Within PBE, an Al-for-Ge substitution in GeSi4 (C2/m) (1-in-6 replacement) is found to have an a of 6.760 Å, a unit-cell edge length b of 3.906 Å, a c-axis lattice parameter of 16.19 Å, an average distance from the dopant site to its 4 nearest neighbors of 2.448 Å and an atomic volume change ΔΩ/Ω0 of 0.219 %.
a (1 0 0)-oriented B3As2Sb surface (Imm2) (film 3.5 angstroms in thickness) was studied in PBE, where its theoretical lowest direct bandgap equals 1.483 eV.
A nanosheet of Hf4PtS8Se2 was studied in PBEsol (remark: doubtful: it includes the strain energy of another functional's geometry), where its formation energy per atom equals -1.28 eV atom⁻¹.
The (110) surface of stishovite (SiO2) (P42/mnm) (11.8 Å film) was studied in BKS (force field), where its surface energy equals 2.92 J m-2. Experimentally, SiO2 (amorphous) has a mean surface energy of 0.259 J/m² (296 K, surface enthalpy, dried precipitated silica gel, heat of solution calorimetry).
Within PBEsol, the (001) surface of Fe2As (P4/nmm) (11.6 Å film) is found to have a surface energy of 1.05 J m-2.
diaboleite (H4Pb2CuO4Cl2) was studied in PBEsol, where its maximum site-projected spin moment equals 0.603 Bohr magnetons.
Within rev-vdW-DF2, Hf2S2SeTe (Pm) is found to have an atomic volume of 24.9 Å^3/atom.
A (001) slab of Si (around 10 angstroms thick, outermost silicon swapped out for indium) was studied in PBEsol, where its nearest-neighbor distance averaged over all atoms equals 2.489 Å, its thickness d from the bottommost to the topmost atom equals 10.22 Å and its substituent–host nearest-neighbor distance in the film equals 2.659 Å.
Within LDA, a (11-20) film of Si3C (about 8 Å thick, with Ge for the outermost Si) is found to have a theoretical bandgap of 0.00 eV.
The (100) surface of VW (Cmmm) (10.8 Å film) was studied in optB88-vdW, where its WF equals 4.32 eV.
Within PBE, a (11-20)-oriented Mg2PBr surface (R3m) (film 4.2 angstroms in thickness) is found to have a surface energy of 0.31 J m-2.
A neutral O interstitial in Ag9Ga2Sn (P-3) (36-atom cell) was studied in r2SCAN, where its density of states within about 0.4 eV of the Fermi energy equals 0.289 states/eV per atom.
a (10-10)-oriented wurtzite InN surface (film 9.2 angstroms in thickness) was studied in HSEsol, where its theoretical lowest direct bandgap equals 1.012 eV. When bulk InN (P63mc) is measured, the band gap is 0.7 eV (photoluminescence).
A nanosheet of WSSe (P3m1) (2L) was studied in PBE+SOC (remark: doubtful), where its average electron effective mass equals 0.42 m₀.
The (11-20) surface of AuCrS2 (R-3m) (5.3 Å film) was studied in PBE, where its theoretical bandgap equals 0.00 eV.
Within PBEsol, Ti substituting for Cr in CdCr2Se4 (I41/amd) (1 in 8) (remark: doubtful: the moment doesn't fit the electron count, so bands are partly filled on this k-mesh) is found to have a net spin magnetic moment per cell of 21.89 Bohr magnetons and a maximum site-projected spin moment of 3.005 Bohr magnetons.